Computed values

Within GGA-PBEsol, Fe substituting for Si (site 2 of 3) in HP2-SiS2 [P21/c] (1 in 12) is found to have an a of 7.334 Å, a lattice parameter b of 7.553 Å, a c-axis lattice parameter of 14.66 Å, a mean dopant–neighbour distance over the 4 closest atoms of 2.122 Å and a relative change in mean atomic volume of 0.120 %.

Within r2SCAN meta-GGA, nickel replacing silver (Ni_Ag) (5-fold site) in Ag3 Pd1 Sb4 Sr2 [P-4m2] (16.7% Ni) is found to have an a of 4.722 Å, a c-axis lattice parameter of 11.11 Å, a mean dopant–neighbour distance over the 5 closest atoms of 2.540 Å and a relative change in mean atomic volume of -2.945 %.

Within r2SCAN meta-GGA, HgCd4S2Se3 [Cm] is found to have an a of 7.405 Å, a lattice parameter b of 4.280 Å, a c-axis lattice parameter of 17.61 Å, a calculated density of 5.715 g/cc, an average distance from each atom to its closest neighbor of 2.599 Å and a mean nearest-neighbour (NN) distance of cadmium for a coordination number of 4 of 2.620 Å.

Within r2SCAN meta-GGA, SnGe3Si2N8 [C2/m] is found to have an a of 9.998 Å, a lattice parameter b of 5.774 Å and a c-axis lattice parameter of 5.838 Å.

K1 Rh1 Se2 [R-3m] was studied in r2SCAN meta-GGA, where its a equals 3.854 Å and its c-axis lattice parameter equals 21.35 Å.

Zinc replacing nickel (Zn_Ni) (next to 4 Al and 8 Ni) in Al1 Ni6 Zr1 [P4/mmm] (1 in 24) was studied in r2SCAN meta-GGA, where its a equals 3.690 Å, its c-axis lattice parameter equals 7.023 Å, its mean dopant–neighbour distance over the 12 closest atoms equals 2.545 Å and its relative change in mean atomic volume equals 0.733 %.

Experimentally, Ba2 O5 W1 (Pnma) has a = 7.383, b = 5.714, c = 11.47 Å (single crystal, single-crystal X-ray diffraction, on the paper's own axes). Within r2SCAN meta-GGA, Ba2 O5 W1 [Pnma] is found to have an a of 7.422 Å, a lattice parameter b of 5.735 Å and a c-axis lattice parameter of 11.54 Å.

Al3 Ir1 [P42/mnm] was studied in r2SCAN meta-GGA, where its a equals 6.563 Å, its c-axis lattice parameter equals 6.364 Å, its calculated density equals 6.620 g/cc, its average distance from each atom to its closest neighbor equals 2.444 Å and its shortest interatomic distance d_min equals 2.431 Å.

Within r2SCAN meta-GGA, oxygen replacing nitrogen (O_N) (next to 2 Ti and 4 Zr) in N4 Ti1 Zr3 [C2/m] (25% O) is found to have an a of 10.59 Å, a lattice parameter b of 3.209 Å, a c-axis lattice parameter of 5.527 Å, a mean dopant–neighbour distance over the 6 closest atoms of 2.345 Å and a relative change in mean atomic volume of 0.630 %.

Mo1 Rh23 Ti8 [P4/mmm] was studied in r2SCAN meta-GGA, where its a equals 7.703 Å and its c-axis lattice parameter equals 7.581 Å.

P substituting for C (site 4 of 8) in TiSi3C4 [P3m1] (12.5% P) was studied in r2SCAN meta-GGA, where its a equals 3.176 Å, its c-axis lattice parameter equals 21.57 Å, its mean dopant–neighbour distance over the 4 closest atoms equals 2.212 Å and its relative change in mean atomic volume equals 7.198 %.

Within r2SCAN meta-GGA, Al2 Ca1 Ga1 [Pnma] is found to have an a of 7.444 Å, a lattice parameter b of 4.135 Å, a c-axis lattice parameter of 11.32 Å, a calculated density of 3.123 g/cc, an average distance from each atom to its closest neighbor of 2.680 Å and a shortest interatomic distance d_min of 2.509 Å.

Ca1 Pb1 [P4/mmm] was studied in r2SCAN meta-GGA, where its a equals 3.593 Å, its c-axis lattice parameter equals 4.580 Å, its calculated density equals 6.945 g/cc, its average distance from each atom to its closest neighbor equals 3.420 Å and its shortest interatomic distance d_min equals 3.420 Å.

Al1 Cu1 Mg2 [P4mm] was studied in r2SCAN meta-GGA, where its a equals 2.966 Å, its c-axis lattice parameter equals 7.834 Å, its calculated density equals 3.352 g/cc, its average distance from each atom to its closest neighbor equals 2.695 Å and its shortest interatomic distance d_min equals 2.537 Å.

Al1 C4 Ti1 V2 [C2/m] was studied in r2SCAN meta-GGA, where its a equals 9.956 Å, its lattice parameter b equals 2.961 Å, its c-axis lattice parameter equals 5.123 Å, its calculated density equals 5.015 g/cc, its average distance from each atom to its closest neighbor equals 2.078 Å and its conventional unit-cell parameter β equals 99.69 degrees.

Within r2SCAN meta-GGA, mercury replacing aluminum (Hg_Al) in Al2 Ru1 [I4/mmm] (25% Hg) is found to have an a of 3.121 Å, a c-axis lattice parameter of 9.194 Å, a mean dopant–neighbour distance over the 14 closest atoms of 2.902 Å and a relative change in mean atomic volume of 8.790 %.